Simulation summary

With r2SCAN+rVV10, we obtain for defect chalcopyrite cobalt thiogallate a calculated maximum gap around the Fermi energy of 1.407 eV and a calculated energy separation between the highest filled and lowest empty states of 1.407 eV. With r2SCAN+D3(BJ), we obtain for MgHg2Te3 [Cc] a calculated maximum gap around the Fermi energy of 0.702 eV and a calculated energy separation between the highest filled and lowest empty states of 0.702 eV. Calculations on HfTiO4 [Pnc2] with TM yield a calculated maximum gap around the Fermi energy of 3.355 eV and a calculated energy separation between the highest filled and lowest empty states of 3.355 eV. Experimentally, HfTiO4 (orthorhombic, Pbcn) has an optical gap of 3.42 eV (film, as deposited, indirect allowed transition, XPS Hf:Ti 0.48:0.52, optical absorption). With SG4, we obtain for substitutional Pb on the Al site in delafossite silver aluminium oxide [R-3m] (substitution level 1/7) a calculated maximum gap around the Fermi energy of 0.743 eV and a calculated energy separation between the highest filled and lowest empty states of 0.000 eV. Experimentally, undoped AgAlO2 (3-layer polytype, R-3m) has a band gap of 3.2 eV (powder, diffuse reflectance). With hybrid DFT (HSE06), we obtain for Mo substituting for V in TaVO5 [Pnma] (1 in 4) (remark: doubtful: a hybrid seldom loses a moment, so this one has probably kept a false state from its start) a calculated maximum gap around the Fermi energy of 3.119 eV, a calculated energy separation between the highest filled and lowest empty states of 0.000 eV, a total magnetization of the cell of 0.000 μB and a max. atomic spin moment m_s of 0.003 μB. With TASK, we obtain for Sn3Ge5Si6 [P1] a calculated maximum gap around the Fermi energy of 0.327 eV and a calculated energy separation between the highest filled and lowest empty states of 0.327 eV. Calculations on InGa2P2Sb [Imm2] with hybrid DFT (HSE06) yield a calculated maximum gap around the Fermi energy of 0.804 eV and a calculated energy separation between the highest filled and lowest empty states of 0.804 eV. With hybrid DFT (HSE06), we obtain for TlAlI4 [P2_1/c] a calculated maximum gap around the Fermi energy of 4.430 eV and a calculated energy separation between the highest filled and lowest empty states of 4.430 eV.